DFT (PBEsol) run on Y2Mn2O7 (Fd-3m), spins ferromagnetic finished: volume = 10.9 Å³/atom; vs measured: Y2Mn2O7 (Fd-3m): volume 11.03 Å³/atom (diffraction)